First-principles data

Compound; Symmetry; Case; experiment; Method; Remark; Result
AuGaSSe; R3m; in the AuInSSe lattice; -; DFT (PBE); -; "DOS near E_F (about ±0.2 eV) 0.540 states/eV per atom; ⟨v_F⟩ 5.248 10⁵ m/s"
InGa3S4; P3m1; -; -; PET-MAD-S 1.6+D3(BJ) (machine-learned potential); without LO-TO splitting; top zone-centre optical mode 352 cm⁻¹
OsIrGe; P4/nmm; -; -; DFT (PBE); -; computed VBM–CBM gap 0.0 eV
Cd2ZnSeTe2; P3m1; -; -; PET-OMat-S+D3(BJ) (machine-learned potential); -; "c44 12.08 GPa; ν_H 0.348; v_L (polycrystal) 3.375 km/s; speed of sound (shear waves, polycrystal) 1.629 km/s; Debye temperature (elastic) 174.7 K"
CoTiF6; Fm-3m; -; -; MACE-MPA-0 (machine-learned potential); not the ground state; V/N 15 Å^3/atom
Mg4TeO7; F-43m; -2.4% biaxial strain in the (001) plane; -; HSE06@PBE; -; computed minimum direct energy gap 2.483 eV
Si2As2O; Cmc2_1; -; -; DFT (PBEsol); -; V/N 20 Å^3/atom
Bi2Sb4Te9; -; ultrathin sheet, in-plane ε_xx = ε_yy = -2%; -; DFT (PBE); -; EA 4.1 eV
Sc2In3Al2N7; R3m; [0001] axis strained uniaxially by +1%; -; DFT (PBEsol); -; V/N 11 Å^3/atom
PtAu; Pm-3m; -; -; DFT-LDA; -; "DOS near E_F (about ±0.2 eV) 0.710 states/eV per atom; ⟨v_F⟩ 4.585 10⁵ m/s"
YNi3Ga2; P6/mmm; -; -; DFT (PBE); -; E_f -0.6 eV per atom
HfTiO4; P-4m2; -; -; HSE06 hybrid DFT; -; computed minimum direct energy gap 3.889 eV
Sr2HfTiO6; P4/mmm; under 5 GPa pressure; -; DFT (PBE); -; ΔV/V -2.825 %
Mn3PtTe4; C2/m; FM ordering; -; r²SCAN+rVV10; -; computed VBM–CBM gap 0.0 eV
Si8Ge7C; F-43m; -; -; DFT (PBEsol); -; V/N 20 Å^3/atom
AuCu3-type lanthanum tristannide; -; -; volume = 27.34 Å³/atom (diffraction); PBEsol+D3; -; V/N 26 Å^3/atom